[AM05] InHfPd2 (Fm-3m): formation energy from the elements = -0.72 eV/atom
[B3LYP] Nb3KO8 (Cmcm): calculated Eg = 4.44 eV; vs experiment: optical gap = 3.06 eV (solid-state synthesis, photocatalyst powder)
[RPA] LuSi (Cmcm), r2SCAN-optimized structure: energy required to separate the solid into free neutral atoms = 4.95 eV/atom
[r²SCAN] chalcopyrite CdSiAs2: formation energy from the elements = -0.20 eV/atom; vs experiment: formation enthalpy = -74.5 kJ/mol
[vdW-DF3-opt2] orthorhombic HfSrO3 (Pnma): formation energy from the elements = -3.60 eV/atom; vs experiment: formation enthalpy = -426.26 kcal/mol (298 K)
[revTPSS] CsCl-type IrY: magnetic moment per atom = 0.00 μB/atom
[MS2] fluorite-type LaH2 (Fm-3m): magnetic moment per atom = 0.00 μB/atom
[revPBE] pyrite FeS2 (Pa-3): formation energy from the elements = -0.38 eV/atom; vs experiment: formation enthalpy = -178.2 kJ/mol, or -0.6156 eV/atom
[revPBE+D3] rocksalt CsF (Fm-3m): ε_inf = 2.25; vs experiment: electronic permittivity = 2.2
[optB86b-vdW] cubic CaTiO3 (Pm-3m): a-axis length = 3.857 Å; vs experiment: a = 3.85 Å (cubic perovskite, pseudocubic)
[vdW-DF3-opt2] ZrCl3 (P6_3/mcm): formation energy from the elements = -1.97 eV/atom; vs experiment: ZrCl3 (phase not stated): formation enthalpy = -179 kcal/mol (single crystal, 298.15 K)
[AM05] B20 CoSi: bulk modulus = 248 GPa; vs experiment: bulk modulus = 207 GPa
[PBE0] monoclinic WO2 (P2_1/c): calculated Eg = 0.55 eV
[HSEsol] chalcopyrite AgAlSe2 (I-42d): formation energy from the elements = -0.75 eV/atom
[r²SCAN+rVV10] cubic ZrO2 (Fm-3m): a-axis length = 5.079 Å; vs experiment: a = 5.07 Å (fluorite)
[vdW-DF3-opt2] 1T-PdTe2: volume per atom = 24.6 Å^3/atom; vs experiment: volume = 23.90 Å³/atom (113 K, diffraction)
[PBEsol] V2GeC (P63/mmc): C33 = 307 GPa, C44 = 160 GPa, C66 = 92.3 GPa
[optB88-vdW] beta-pyrochlore Os2KO6: calculated Eg = 0.00 eV; vs experiment: band gap = 0 eV (a metal, no gap)
[PBEsol] tetragonal Zn3P2: a-axis length = 7.987 Å, c-axis length = 11.218 Å; vs experiment: a = 8.11, c = 11.47 Å (Zn3P2 type)
[AM05] chalcopyrite AgInS2 (I-42d): a-axis length = 5.816 Å, c-axis length = 11.383 Å; vs experiment: a = 5.82, c = 11.17 Å (chalcopyrite, 298 K)
[B3LYP] FeBr2 (P-3m1) (remark: it relaxed far from the starting structure): calculated smallest direct band-gap energy Eg,dir = 3.46 eV
[vdW-DF2] cubic ZrN: formation energy from the elements = -1.70 eV/atom; vs experiment: formation enthalpy = -355.28 kJ/mol (298 K)
[r²SCAN] CsIO3 (R3m): energy required to separate the solid into free neutral atoms = 3.12 eV/atom
[RPBE] SnSr2Se5 (P2_12_12): a-axis length = 12.385 Å, cell parameter along the b axis = 17.167 Å, c-axis length = 8.930 Å; vs experiment: a = 12.057, b = 16.583, c = 8.639 Å (293 K, diffraction, on the paper's own axes)